| formula | symmetry | system | measured | theory | result |
|---|---|---|---|---|---|
| InAl7N8 | Cm | - | - | r2SCAN, of the electrons alone, at long wavelengths | optical birefringence 0.044; RI 2.121 |
| MgRhBi | Cmcm | - | - | Meep, on r2SCAN+rVV10 | WGP extinction ratio at 248 nm 28.0 dB; transmission of the wire grid at 248 nm 49 % |
| HfSnSe3 | Pnma | - | - | HSE06 | calculated E<sub>g</sub> 1.33 eV |
| ordered Cu<sub>3</sub>Ta<sub>0.5</sub>Nb<sub>0.5</sub>S<sub>4</sub> | P-4m2, tetragonal | temperature: 300, mass of: Ta, mass: 92.9 | - | Boltzmann equation in r2SCAN, with Ta's mass set to 92.9 | coherence fraction κ<sub>C</sub>/(κ<sub>P</sub> + κ<sub>C</sub>) at 300 K from r2SCAN BTE calculations with one element's mass modified 3.13 %; 4-phonon to total scattering rate ratio τ<sub>4ph</sub>⁻¹/τ<sub>tot</sub>⁻¹ for heat-carrying modes with one element's mass rescaled (phonon BTE, r2SCAN, 300 K) 9.4 %; phonon MFP at 50% κ<sub>L</sub> accumulation at 300 K from the r2SCAN BTE with the atomic mass of one element modified 44.9 nm; κ<sub>L</sub> along a at 300 K (BTE, r2SCAN, one element's mass modified) 4.27 W m⁻¹ K⁻¹; κ<sub>l</sub>,b (300 K, BTE, r2SCAN, mass substitution on one element) 4.27 W m⁻¹ K⁻¹; κ<sub>L</sub> along c at 300 K (r2SCAN BTE, mass of one atomic species changed) 4.14 W m⁻¹ K⁻¹ |
| F<sub>4</sub>RbSc | Cmcm, orthorhombic | - | - | G0W0 from r2SCAN | calculated minimum direct G0W0 band gap without excitonic effects 11.51 eV |
| Ca2Pt3Sn5 | Cmc21 | - | - | r2SCAN | formation energy -0.77 eV/atom |
| Ho<sub>3</sub>Se<sub>6</sub>Sr<sub>2</sub> | C2/m, monoclinic | - | - | isotropic Eliashberg theory in r2SCAN | superconducting critical temperature T<sub>c</sub> from the isotropic Eliashberg equations 0.0 K |
| ZnAlSbTe | R3m | - | - | DD-RSH-CAM with spin-orbit coupling | calculated DD-RSH-CAM E<sub>g</sub>(min. direct) − E<sub>g</sub>(fundamental) 0.06 eV |
| RbDyO2 | R-3m | - | volume 16.96 Å³/atom (diffraction) | r2SCAN | V/N 17.1 Å³/atom |
| vanadia | C2/m, monoclinic | - | volume 12.42 Å³/atom (diffraction) | r2SCAN+D4 | V/N 12.5 Å³/atom |
| BeHg<sub>2</sub>Te<sub>3</sub> | Cc, monoclinic | - | - | HSE06 | calculated minimum direct energy gap 1.10 eV |
| CaMg2N2 | P-3m1 | - | band gap 3.25 eV (powder, optical reflectance) | evGW0 from r2SCAN | E<sub>g</sub>^dir (evGW₀) 3.92 eV |